{"formula": "wurtzite SiGe", "sg": "#186", "case": "uniaxially strained by -2.25% along [1-100]", "xc": "DFT-LDA", "volume [Å³ per atom]": 20}
{"formula": "monoclinic InGa5P3As3", "sg": "#6", "case": "uniaxially strained by -3% along [100]", "xc": "DFT (PBEsol)", "volume [Å³ per atom]": 22}
{"formula": "cubic Mg3CTe", "sg": "#221", "xc": "HSE06@PBE", "calculated smallest direct gap [eV]": 1.450}
{"formula": "CoPd", "sg": "R-3m", "xc": "DFT (PBE)", "net moment [μB per atom]": 1.1, "experiment": "CoPd (alloy, Fm-3m): saturation moment per atom 1.165 μB (magnetic induction)"}
{"formula": "monoclinic Mg10TlGa", "sg": "#5", "xc": "r2SCAN meta-GGA", "density [g/cm³]": 3.285, "mean distance to the nearest neighbour [Å]": 3.064, "lattice constant a [Å]": 10.70, "lattice constant b [Å]": 5.462, "lattice constant c [Å]": 9.416, "β of the conventional cell [°]": 108.2}
{"formula": "orthorhombic BaLaAl8", "sg": "#65", "xc": "rVV10", "remark": "doubtful", "density of states within about 0.2 eV of the Fermi level [states/eV per atom]": 0.377}
{"formula": "Mg2GeZnO4", "sg": "P4mm", "xc": "DFT (PBE)", "mean electron mass [electron masses]": 0.42}
{"formula": "trigonal SnBi2Sb2Te7", "sg": "#164", "case": "at 1 gigapascals", "xc": "PET-OMat-S+D3(BJ) (machine-learned potential)", "lowest optical phonon at the zone centre (negative if imaginary) [cm⁻¹]": 20.92}
{"formula": "rhombohedral GaAlO3", "sg": "#161", "case": "uniaxially strained by -1% along [1-100]", "xc": "HSE06 hybrid DFT", "calculated smallest direct gap [eV]": 5.898, "experiment": "GaAlO3 (alloy, R-3c): band gap 6.45 eV (film, XPS energy-loss onset)"}
{"formula": "orthorhombic SrCa3Zn2N4", "sg": "#38", "xc": "r2SCAN meta-GGA", "volume [Å³ per atom]": 17}
{"formula": "2H-SiC", "case": "input structure: wurtzite (B4)", "xc": "r2SCAN+D3(BJ)", "calculated band gap [eV]": 2.7, "experiment": "band gap 3.3 eV (2H, indirect)"}
{"formula": "trigonal WTiSSe3", "sg": "#156", "case": "(0001) biaxial strain, ε = +1%", "xc": "PBE+D3(BJ)", "volume [Å³ per atom]": 20}
{"formula": "As3N5", "sg": "Imm2", "xc": "PBEsol+D3(BJ)", "hole mass (harmonic mean over directions) [m_e]": 1.339}
{"formula": "rhombohedral NaTaO3", "sg": "#161", "xc": "HSE03", "calculated band gap [eV]": 3.9, "experiment": "NaTaO3 (Pnma): band gap 3.91 eV"}
{"formula": "monoclinic Sc5AlN6", "sg": "#12", "case": "uniaxially strained by +1.5% along [100]", "xc": "DFT-LDA", "remark": "doubtful: the gap is so narrow that the bands may be crossed or inverted", "calculated band gap [eV]": 0.0}
{"formula": "CdSn5O6", "sg": "Pm", "xc": "HSE06 hybrid DFT", "calculated smallest direct gap [eV]": 2.151}
{"formula": "orthorhombic KLiTa2O6", "sg": "#65", "xc": "SevenNet-l3i5 (machine-learned potential)", "volume [Å³ per atom]": 13}
{"formula": "tetragonal MgHfO3", "sg": "#140", "case": "in the unit cell of MgTiO3", "xc": "DFT (PBE)", "mean distance to the nearest neighbour [Å]": 2.000, "mean distance from the Hf site to its 6 nearest neighbours [Å]": 1.969}
{"formula": "hexagonal BaSrMn2O6", "sg": "#194", "case": "(0001) biaxial strain, ε = +1%", "xc": "DFT (PBEsol)", "remark": "not the ground state", "net moment [μB per atom]": 0.6}
{"formula": "Nb2Ti3W3N8", "sg": "P3m1", "case": "+3% biaxial strain in the (0001) plane", "xc": "r2SCAN meta-GGA", "volume [Å³ per atom]": 11}
{"formula": "tetragonal Ca3HfTiO7", "sg": "#107", "xc": "MACE-MPA-0 (machine-learned potential)", "energy of formation [eV per atom]": -3.3}
{"formula": "orthorhombic Sn2SSe", "sg": "#31", "xc": "r2SCAN+rVV10", "mean electron mass [electron masses]": 0.24}
{"formula": "trigonal GaAl5P3As3", "sg": "#156", "case": "(0001) biaxial strain, ε = -2%", "xc": "r2SCAN meta-GGA", "remark": "without LO-TO splitting", "top optical phonon [cm⁻¹]": 475}
{"formula": "trigonal MnNiSeTe", "sg": "#156", "xc": "PET-OMat-S (machine-learned potential)", "shear modulus (Hill average) [GPa]": 18.16, "Young's modulus (Hill average) [GPa]": 50.54, "elastic constant C11 [GPa]": 101.6, "elastic constant C12 [GPa]": 62.36, "elastic constant C13 [GPa]": 65.19, "elastic constant C33 [GPa]": 113.2}
{"formula": "trigonal ScInAlN3", "sg": "#156", "xc": "DFT-LDA", "lattice constant a [Å]": 3.099, "lattice constant c [Å]": 7.553, "density [g/cm³]": 6.048, "mean distance to the nearest neighbour [Å]": 2.155, "shortest distance from N to its first shell of neighbours [Å]": 2.093, "longest distance from N to its first shell of neighbours [Å]": 2.291}
{"formula": "CsAlSeTe", "sg": "Fmmm", "xc": "PBE0@PBE", "calculated smallest direct gap [eV]": 3.704}
{"formula": "PbFCl-type BaFBr", "case": "uniaxially strained by -2.4% along [110]", "xc": "DFT (PBEsol)", "lowest optical phonon at the zone centre (negative if imaginary) [cm⁻¹]": 72.21, "mean electronic relative permittivity": 3.392, "long-wavelength refractive index (mean over directions)": 1.842, "experiment": "unstrained BaFBr (P4/nmm): refractive index 1.738 (powder, at 589 nm, in the basal plane, grain immersion in white light)"}
{"formula": "cubic ZnGa2", "sg": "#225", "xc": "rev-vdW-DF2", "calculated band gap [eV]": 0.0}
{"formula": "tetragonal Mg3Zn2O5", "sg": "#139", "xc": "TPSS", "remark": "doubtful: it includes the strain energy of another functional's geometry", "energy of formation [eV per atom]": -2.2}
{"formula": "orthorhombic ScPb2TaO6", "sg": "#38", "case": "(010) biaxial strain, ε = +2.4%", "xc": "HSE06 hybrid DFT", "calculated smallest direct gap [eV]": 4.093}
{"formula": "tetragonal PdTiGe", "sg": "#129", "xc": "DFT (PBE)", "remark": "without LO-TO splitting", "top optical phonon [cm⁻¹]": 317}
{"formula": "MnFe2Ni5", "sg": "C222", "xc": "DFT-LDA", "calculated band gap [eV]": 0.0}